| Formula | Space group | System | experimental value | Method | Remark | Result |
|---|---|---|---|---|---|---|
| B2 RhAl | Pm3̄m | - | - | DFT-PBEsol | - | atomic volume 13 A^3/atom |
| GeSn3S5Se3 | Pm | +1.6% biaxial strain in the (001) plane, other dimensions held | - | PBE+D3(BJ) | - | ΔE vs. the undeformed cell 5.172 meV/atom; average in-plane stress (σxx + σyy)/2 (tensile > 0) 2.288 GPa |
| ordered Sn₀.₅Ge₀.₅S | R3̄m | - | - | DFT-r2SCAN | doubtful: so small a gap may close between the k-points | calculated E_gap 0.0 eV |
| Gd₂O₃ | P4̄m2 | - | Gd2O3 (Ia-3): density 7.63 g/cm³ | DFT-PBEsol | - | cell parameter a 3.784 Å; unit-cell edge length c 5.549 Å; ρ 7.575 g/cc; average nearest-neighbor distance ⟨dNN⟩ 2.284 Å |
| HfTa₂MoC₄ | R3m | - | - | DFT-PBEsol | - | formation energy per atom -0.6 eV per atom |
| Pb₅C₄Ge | R3m | - | - | rev-vdW-DF2 | - | atomic volume 21 A^3/atom |
| FePtGa₂ | P4/mmm | - | - | SCAN | doubtful | density of states within about 0.2 eV of the Fermi energy 0.233 states/eV per atom |
| ordered Sn₀.₂₅Si₀.₇₅O₂ | Cmmm | sheared by +1.12% between the [010] and [001] axes | - | HSE06@PBE | - | calculated minimum direct energy gap 5.500 eV |
| Si₃CO₈ | P1 | - | - | DFT-r2SCAN | - | formation energy per atom -2.4 eV per atom |
| Cs₂CaH₂Cl₂ | P4/mmm | - | - | PBE+D3(BJ) | - | electron effective mass 1.10 m_0 |
| CuInC₂O₆ | R3̄ | - | - | SevenNet-l3i5 (machine-learned potential) | - | formation energy per atom -1.2 eV per atom |
| In₂Te₅ | I4/m | - | - | PET-OMat-S (machine-learned potential) | - | modulus of rigidity (Hill average) 14.30 GPa; isotropic Young's modulus in the Voigt–Reuss–Hill (VRH) scheme 32.61 GPa; elastic stiffness c11 30.19 GPa; elastic stiffness c12 -3.93 GPa; elastic stiffness c13 11.69 GPa; elastic stiffness c33 54.72 GPa |
| CuRh₂Se₄ | Fd3̄m | -1.6% biaxial strain parallel to (001) | - | MACE-MPA-0 (machine-learned potential) | - | ΔE vs. the undeformed cell 4.286 meV/atom; average in-plane stress (σxx + σyy)/2 (tensile > 0) -2.142 GPa |
| Tl₃SbTe₃ | R3m | - | - | MACE-MPA-0 (machine-learned potential) | doubtful: it relaxed to a cell whose proportions differ from the given one's by over 8% | K0 13 GPa |
| ordered Cd₀.₅Zn₀.₅Se₀.₅Te₀.₅ | R3m | +0.5% uniaxial deformation along [11̄00] | - | DFT-PBEsol | - | softest optical mode frequency at q = 0 (negative if unstable) 38.10 cm-1 |
| CoCu | P-3m1 | - | - | DFT-PBE | - | atomic volume 11 A^3/atom |
| ZrO2 | P42/nmc | - | ZrO2 (tetragonal, P42/nmc): smallest direct gap 5.87 eV (film, nanostructure, 5 nm layers in Al2O3 nanolaminate, Al2O3 absorption subtracted, optical transmission and reflection) | DFT-HSE06 | - | calculated minimum direct energy gap 5.813 eV |
| Ti2Rh3Co3 | P-4m2 | +1% biaxial strain in the (001) plane | - | CHGNet 0.3.0 (machine-learned potential) | - | ΔE vs. the undeformed cell 0.735 meV/atom; average in-plane stress (σxx + σyy)/2 (tensile > 0) 0.918 GPa |
| ordered GaP₀.₇₅As₀.₂₅ | Amm2 | - | - | DFT-PBE | doubtful: it includes the strain energy of another functional's geometry | formation energy per atom -0.4 eV per atom |
| Y₂Sc₅N₇ | Immm | sheared by +3% between the [010] and [001] axes | - | DFT-PBEsol | - | density of states within about 0.4 eV of the Fermi energy 0.043 states/eV per atom; ΔE vs. the undeformed cell 4.973 meV/atom; shearing stress 4.385 GPa |
| ordered KCaAs₀.₅Sb₀.₅ | P4mm | - | - | LAK | - | atomic volume 36 A^3/atom |
| CoAl₃ | Pm3̄m | -2.4% uniaxial deformation along [111] | - | DFT-PBEsol | - | density of states within about 0.2 eV of the Fermi energy 0.372 states/eV per atom; ΔE vs. the undeformed cell 4.801 meV/atom; axial stress under uniaxial loading (tensile positive) -4.978 GPa |
| Ag | Fm3̄m | at 6 gigapascals | Ag (Fm-3m) at ambient pressure: volume 17.05 Å³/atom (293 K, diffraction) | optB88-vdW | - | atomic volume 17 A^3/atom |
| Co₃Ni₅Si₃Ge | Pm | - | - | GFN1-xTB (tight binding) | - | softest optical mode frequency at q = 0 (negative if unstable) 59.58 cm-1 |